Computed values

* trigonal Ga4SeS3 (P3m1, trigonal), biaxially strained by +3.6% in the (0001) plane: PET-OMAD-S+D3(BJ) (machine-learned potential) strain energy 21.33 meV per atom, mean biaxial stress (tension positive) 4.215 GPa
* tetragonal Co2PdPtCu4 (P4mm, tetragonal), biaxially strained by +1.5% in the (001) plane: EAM (force field) cell volume per atom 12 Å3/atom
* trigonal Sn3GeSe8 (P-3m1, trigonal): PBE+D3(BJ) unit cell dimension a 3.788 Å, c lattice constant 23.84 Å, density 5.944 g/cm3, average nearest-neighbor distance ⟨dNN⟩ 2.696 Å
* tetragonal Ru2PtNi (P4mm, tetragonal), biaxially strained by +1.2% in the (001) plane: MACE-MPA-0 (machine-learned potential) cell volume per atom 14 Å3/atom
* cubic In3Ge (Fm-3m, cubic): r2SCAN meta-GGA (remark: doubtful) electronic density of states near the Fermi level (within about 0.2 eV) 0.370 states/eV per atom
* B-alpha caesium tin iodide, -1.2% [111] uniaxial strain: MACE-MPA-0 (machine-learned potential) cell volume per atom 50 Å3/atom; vs experiment: unstrained CsSnI3 (Pnma): volume 43.59 Å³/atom (300 K, diffraction)
* Hg5SSe2Te2 (R3m): SevenNet-l3i5 (machine-learned potential) cell volume per atom 33 Å3/atom
* rhombohedral PbSnSTe (R3m, rhombohedral), 1 GPa: DFT (PBE) (remark: without LO-TO splitting) highest phonon wavenumber at q = 0 (without LO–TO splitting) 160 cm⁻¹